{"formula": "SrMoF6", "sg": "C2/m", "xc": "r²SCAN+U", "ΔHf [eV/atom]": -3.31}
{"formula": "Se4TeZn5", "sg": "I-4m2", "xc": "r²SCAN+rVV10", "ΔHf [eV/atom]": -0.75}
{"formula": "C4HfZr4", "sg": "C2/m", "xc": "DFT-r2SCAN", "ΔHf [eV/atom]": -0.96}
{"formula": "Fe2Ni3", "sg": "I4/mmm", "xc": "DFT-r2SCAN", "ΔHf [eV/atom]": -0.08}
{"formula": "La2O7Zr2", "sg": "Cmc21", "expt.": "La2O7Zr2 (Fd-3m): formation enthalpy -3.865 eV/atom (powder, 298 K, high-temperature oxide melt drop solution calorimetry)", "xc": "DFT-r2SCAN", "ΔHf [eV/atom]": -3.74}
{"formula": "Th2Rh3Sn5", "sg": "Cmc21", "xc": "DFT-r2SCAN", "ΔHf [eV/atom]": -0.73}
{"formula": "BaCuS3Y", "sg": "Cmcm", "xc": "DFT-r2SCAN", "ΔHf [eV/atom]": -1.99}
{"formula": "SiTaY", "sg": "P4/nmm", "xc": "DFT-r2SCAN", "ΔHf [eV/atom]": -0.68}
{"formula": "perovskite CrO3Pu", "xc": "r²SCAN+U", "ΔHf [eV/atom]": -3.01}
{"formula": "BaO9Si4", "sg": "P-6c2", "xc": "DFT-r2SCAN", "ΔHf [eV/atom]": -3.10}
{"formula": "LiNbO3-type MnO3Sn", "xc": "r²SCAN+U", "ΔHf [eV/atom]": -1.97}
{"formula": "chalcopyrite AlCuSe2", "xc": "DFT-r2SCAN", "ΔHf [eV/atom]": -0.75}